{"formula": "TaRu3Al2", "sg": "P4/mmm", "xc": "GGA-PBEsol", "remark": "without LO-TO splitting", "highest Γ-point phonon frequency [1/cm]": 382}
{"formula": "orthorhombic AgAu₃", "sg": "#25", "case": "at p = 3 GPa", "xc": "EAM (force field)", "remark": "without LO-TO splitting", "highest Γ-point phonon frequency [1/cm]": 159}
{"formula": "Fe3In", "sg": "Pm-3m", "xc": "GGA-PBEsol", "remark": "without LO-TO splitting", "highest Γ-point phonon frequency [1/cm]": 271}
{"formula": "CuCdGaS3", "sg": "Cm", "case": "+1.5% biaxial strain in the (001) plane", "xc": "GGA-PBEsol", "remark": "without LO-TO splitting", "highest Γ-point phonon frequency [1/cm]": 363}
{"formula": "CrTaF6", "sg": "Fm-3m", "xc": "r²SCAN", "remark": "doubtful: the run may have ended in a false, metastable or unconverged electronic or spin state; without LO-TO splitting", "highest Γ-point phonon frequency [1/cm]": 686}
{"formula": "WMoSn", "sg": "I4/mmm", "case": "-0.5% biaxial strain in the (001) plane", "xc": "CHGNet 0.3.0 (machine-learned potential)", "remark": "doubtful: it relaxed to a cell whose proportions differ from the given one's by over 8%; without LO-TO splitting", "highest Γ-point phonon frequency [1/cm]": 177}
{"formula": "cubic PtAgAs", "sg": "#216", "xc": "N12", "remark": "without LO-TO splitting", "highest Γ-point phonon frequency [1/cm]": 169}
{"formula": "orthorhombic CdZn₂Ti₃", "sg": "#65", "case": "with the lattice vectors of Ti₃Zn₂Ga", "xc": "GGA-PBEsol", "remark": "without LO-TO splitting", "highest Γ-point phonon frequency [1/cm]": 283}
{"formula": "tetragonal Be₂SrPAs", "sg": "#107", "xc": "PET-OMAD-S (machine-learned potential)", "remark": "without LO-TO splitting", "highest Γ-point phonon frequency [1/cm]": 533}
{"formula": "pyrite-type GeN₂", "sg": "#205", "case": "at p = 5 GPa", "xc": "GGA-PBEsol", "remark": "without LO-TO splitting", "highest Γ-point phonon frequency [1/cm]": 1013}
{"formula": "rhombohedral Mg₄CdS₂Se₃", "sg": "#160", "xc": "r²SCAN", "remark": "without LO-TO splitting", "highest Γ-point phonon frequency [1/cm]": 388}
{"formula": "tetragonal BiIn", "sg": "#129", "case": "under +0.75% shear between [100] and [001]", "xc": "HSE", "remark": "without LO-TO splitting", "highest Γ-point phonon frequency [1/cm]": 129}
{"formula": "orthorhombic Al₃TaTi₂", "sg": "#65", "xc": "GGA-PBEsol", "remark": "without LO-TO splitting", "highest Γ-point phonon frequency [1/cm]": 321}
{"formula": "trigonal Sc₂Ge", "sg": "#164", "xc": "rVV10", "remark": "without LO-TO splitting", "highest Γ-point phonon frequency [1/cm]": 219}
{"formula": "triclinic GaB₄As₃PSb", "sg": "#1", "case": "-2.4% [100] uniaxial strain", "xc": "r²SCAN", "remark": "without LO-TO splitting", "highest Γ-point phonon frequency [1/cm]": 703}
{"formula": "monoclinic Al₂PdCuTi₂", "sg": "#12", "case": "with the lattice vectors of Zr₂CuPdAl₂", "xc": "SevenNet-0 (machine-learned potential)", "remark": "without LO-TO splitting", "highest Γ-point phonon frequency [1/cm]": 385}
{"formula": "VSi2", "sg": "Fddd", "case": "-1.5% biaxial strain in the (100) plane, other dimensions held", "xc": "HSE", "remark": "without LO-TO splitting", "highest Γ-point phonon frequency [1/cm]": 533}
{"formula": "hexagonal Hf₂OS", "sg": "#194", "xc": "GGA-PBEsol", "remark": "without LO-TO splitting", "highest Γ-point phonon frequency [1/cm]": 377}
{"formula": "rhombohedral Al₄CuPtRh₂", "sg": "#166", "xc": "PET-OMat-S (machine-learned potential)", "remark": "without LO-TO splitting", "highest Γ-point phonon frequency [1/cm]": 310}
{"formula": "trigonal ScCsGeBr₆", "sg": "#149", "xc": "GGA-PBEsol", "remark": "without LO-TO splitting", "highest Γ-point phonon frequency [1/cm]": 254}
{"formula": "orthorhombic SnSi₅C₆", "sg": "#25", "xc": "LDA", "remark": "without LO-TO splitting", "highest Γ-point phonon frequency [1/cm]": 896}
{"formula": "trigonal GeHf₂Te₃", "sg": "#164", "xc": "HSE", "remark": "without LO-TO splitting", "highest Γ-point phonon frequency [1/cm]": 181}
{"formula": "hexagonal AlB₂", "sg": "#191", "case": "+1.2% [11-20] uniaxial strain", "xc": "MACE-MPA-0 (machine-learned potential)", "remark": "without LO-TO splitting", "highest Γ-point phonon frequency [1/cm]": 636, "observed": "unstrained AlB2 (hexagonal AlB2-type, P6/mmm): highest zone-centre phonon = 980 cm⁻¹ (Raman scattering)"}
{"formula": "monoclinic HgPbTeSe", "sg": "#8", "xc": "GGA-PBEsol", "remark": "without LO-TO splitting", "highest Γ-point phonon frequency [1/cm]": 167}
{"formula": "Ca2Au2PAs", "sg": "P3m1", "case": "at 4 GPa", "xc": "GGA-PBEsol", "remark": "without LO-TO splitting", "highest Γ-point phonon frequency [1/cm]": 250}
{"formula": "cubic TaHf₃O", "sg": "#221", "case": "+4.5% [110] uniaxial strain", "xc": "r²SCAN", "remark": "without LO-TO splitting", "highest Γ-point phonon frequency [1/cm]": 526}
{"formula": "cubic AlPt₃", "case": "+0.8% equibiaxial strain in (110)", "xc": "HISS+SOC", "remark": "without LO-TO splitting", "highest Γ-point phonon frequency [1/cm]": 222}
{"formula": "cubic CuAgScSi", "sg": "#216", "xc": "LDA", "remark": "without LO-TO splitting", "highest Γ-point phonon frequency [1/cm]": 255}
{"formula": "KCuTe", "sg": "Cmcm", "xc": "HSE03", "remark": "doubtful: it relaxed to a cell whose proportions differ from the given one's by over 8%; without LO-TO splitting", "highest Γ-point phonon frequency [1/cm]": 268}
{"formula": "orthorhombic Al₃Ni₅", "sg": "#65", "case": "-1% equibiaxial strain in (100)", "xc": "GGA-PBEsol", "remark": "without LO-TO splitting", "highest Γ-point phonon frequency [1/cm]": 407}
{"formula": "TiAgGa2", "sg": "P4/mmm", "xc": "r²SCAN", "remark": "without LO-TO splitting", "highest Γ-point phonon frequency [1/cm]": 251}
{"formula": "tetragonal CuScY₂", "sg": "#99", "xc": "PET-OMat-S (machine-learned potential)", "remark": "without LO-TO splitting", "highest Γ-point phonon frequency [1/cm]": 167}